| Formula | Method | Calculated Eg (direct) [eV] | experiment |
|---|---|---|---|
| γ-TaNO | hybrid DFT (HSE06) | 3.660 | smallest direct gap 2.59 eV (powder, optical) |